Q: What does SevenNet-0 (machine-learned potential) give for strontium tin oxide (Sr$_{6}$SnO$_{8}$) in Fm-3m?
A: The cell volume per atom is 17.8 Å3/atom.

Task: estimate the MACE-MPA-0 (machine-learned potential) result for the Mg-La-Y-Al compound MgLaYAl in F-43m.
Answer: cell volume per atom 27.0 Å3/atom

Task: estimate the r2SCAN+D3(BJ) result for XeC$_{2}$O$_{4}$F$_{2}$ in C2/m ((100) in-plane biaxial strain of -3%).
Answer: cell volume per atom 16.2 Å3/atom

Q: What does TASK give for magnesium tin sulfide (MgSnS$_{3}$) in C2/c?
A: The reciprocal of the direction-averaged inverse hole effective mass is 1.365 mₑ.

Q: What does DFT (PBEsol) give for inverse perovskite Sr$_{3}$GeO in Pnma ((001) in-plane biaxial strain of +0.75%)?
A: The cell volume per atom is 25.5 Å3/atom.
Experimentally, unstrained Sr3GeO (Pnma) has a volume of 25.73 Å³/atom (diffraction).

Task: estimate the DFT (PBEsol) result for Zr2Ir2Cu in C2/c.
Answer: electronic DOS in a window of about ±0.2 eV centered on the Fermi energy 0.790 states/eV per atom

Task: estimate the HSE06+D3(BJ) result for C10H10Cl2CdN6O2 in P-1 (at 1 GPa).
Answer: calculated E$_{gap}$ 3.74 eV

Task: estimate the r2SCAN meta-GGA result for calcium beryllium zinc sulfide (CaBeZn$_{2}$S$_{4}$) in I-42m.
Answer: median optical excitation energy 6.665 eV

Q: What does SevenNet-l3i5 (machine-learned potential) give for the Ag-Cu-Co-Sn compound AgCu$_{4}$CoSn$_{2}$ in Pmm2 ((010) in-plane biaxial strain of +1%)?
A: The energy relative to the unstrained structure is 1.163 meV per atom and the mean in-plane stress (negative in compression) is 1.266 GPa.

Q: What does r2SCAN+D3(BJ) give for PtNO$_{2}$F$_{6}$ in Cmmm (at 6 GPa)?
A: The cell parameter a is 6.137 Å, the b-axis length is 6.633 Å, the cell parameter along the c axis is 5.362 Å, the ρ is 5.403 g cm⁻³, the average distance from each atom to its closest neighbor is 1.663 Å and the minimum distance from O to its nearest neighbors is 1.129 Å.

Task: estimate the r2SCAN meta-GGA result for iridium mercury sulfide (IrHgS$_{4}$) in P2/m.
Answer: electronic DOS in a window of about ±0.2 eV centered on the Fermi energy 0.450 states/eV per atom

Task: estimate the HSEsol result for NbMn8Ru3 in P3m1.
Answer: electronic DOS in a window of about ±0.4 eV centered on the Fermi energy 0.735 states/eV per atom